Simulation summary

## GdAl2Si2 (space group #164)
r2SCAN meta-GGA results
log moment slope with log volume: 0.04
hydrostatic bulk modulus: 81.3 GPa

## TiV2Al3 (space group #65)
r2SCAN meta-GGA results
log moment slope with log volume: 2.12
hydrostatic bulk modulus: 116 GPa

## VMoN2 (space group #194)
r2SCAN meta-GGA results
log moment slope with log volume: 4.38
hydrostatic bulk modulus: 288 GPa

## Ti6AuSb (space group #200)
r2SCAN meta-GGA results
log moment slope with log volume: 19.2
hydrostatic bulk modulus: 126 GPa

## Ta2NbSe4 (space group #12)
r2SCAN meta-GGA results
log moment slope with log volume: 2.10
hydrostatic bulk modulus: 92.6 GPa

## Y8CoZn2 (space group #12)
r2SCAN meta-GGA results
log moment slope with log volume: 0.59
hydrostatic bulk modulus: 50.5 GPa

## La5Sn3Br (space group #193)
r2SCAN meta-GGA results
log moment slope with log volume: 0.25
hydrostatic bulk modulus: 52.8 GPa

## Ta2CoAl3 (space group #194)
r2SCAN meta-GGA results
log moment slope with log volume: 2.96
hydrostatic bulk modulus: 179 GPa

## YFeB14 (space group #74)
r2SCAN meta-GGA results
log moment slope with log volume: 0.25
hydrostatic bulk modulus: 213 GPa

## Sc2CoRu (space group #225)
r2SCAN meta-GGA results
log moment slope with log volume: 2.82
hydrostatic bulk modulus: 115 GPa

## Ti2Co2Cu2GaAl (space group P-4m2)
r2SCAN meta-GGA results
log moment slope with log volume: 1.51
hydrostatic bulk modulus: 155 GPa

## FePtO4 (space group #109)
r2SCAN+U results
log moment slope with log volume: 0.26
hydrostatic bulk modulus: 214 GPa

## CaIrO3 (space group R-3c)
r2SCAN meta-GGA results
log moment slope with log volume: 0.05
hydrostatic bulk modulus: 188 GPa
observed: CaIrO3 (Cmcm): bulk modulus = 181 GPa (single crystal, single-crystal compression to 8 GPa)

## HfNi4Sn (space group #216)
r2SCAN meta-GGA results
log moment slope with log volume: 4.15
hydrostatic bulk modulus: 188 GPa

## ScZrCu2 (space group #123)
r2SCAN meta-GGA results
log moment slope with log volume: -0.11
hydrostatic bulk modulus: 107 GPa

## Ta3MnRu4 (space group #47)
r2SCAN meta-GGA results
log moment slope with log volume: 0.92
hydrostatic bulk modulus: 246 GPa

## BaCa2Al (space group #99)
r2SCAN meta-GGA results
log moment slope with log volume: 1.21
hydrostatic bulk modulus: 19.8 GPa

## YCo2Ga (space group Pmma)
r2SCAN meta-GGA results
log moment slope with log volume: 0.80
hydrostatic bulk modulus: 95.9 GPa

## Hf2FePdCu2Al2 (space group #115)
r2SCAN meta-GGA results
log moment slope with log volume: 1.40
hydrostatic bulk modulus: 151 GPa

## Fe6PdPt5 (space group #71)
r2SCAN meta-GGA results
log moment slope with log volume: 0.41
hydrostatic bulk modulus: 210 GPa

## Cr3Ni2N (space group #213)
r2SCAN meta-GGA results
log moment slope with log volume: 1.91
hydrostatic bulk modulus: 155 GPa

## Sc3CoAl (space group #12)
r2SCAN meta-GGA results
log moment slope with log volume: 8.94
hydrostatic bulk modulus: 71.8 GPa

## V3Sb2S6 (space group #193)
r2SCAN meta-GGA results
log moment slope with log volume: 10.6
hydrostatic bulk modulus: 54.2 GPa

## Sc6RuRh (space group #139)
r2SCAN meta-GGA results
log moment slope with log volume: -0.08
hydrostatic bulk modulus: 75.9 GPa

## Mn4Pd5Pt (space group #12)
r2SCAN meta-GGA results
log moment slope with log volume: 0.37
hydrostatic bulk modulus: 154 GPa

## Mn8Ge (space group Fmmm)
r2SCAN meta-GGA results
log moment slope with log volume: 0.62
hydrostatic bulk modulus: 81.3 GPa

## Mg5ZrAg4 (space group #123)
r2SCAN meta-GGA results
log moment slope with log volume: 1.17
hydrostatic bulk modulus: 70.0 GPa

## EuHg3 (space group #194)
r2SCAN meta-GGA results
log moment slope with log volume: 0.01
hydrostatic bulk modulus: 41.6 GPa

## La2MnPd3Sb4 (space group P-4m2)
r2SCAN meta-GGA results
log moment slope with log volume: 0.40
hydrostatic bulk modulus: 91.4 GPa

## Hf2TiInC (space group P4/mmm)
r2SCAN meta-GGA results
log moment slope with log volume: 2.82
hydrostatic bulk modulus: 150 GPa

## thiospinel CuNi2S4
r2SCAN meta-GGA results
log moment slope with log volume: 1.80
hydrostatic bulk modulus: 110 GPa

## Sr8Ga2Sn (space group #12)
r2SCAN meta-GGA results
log moment slope with log volume: 0.60
hydrostatic bulk modulus: 18.6 GPa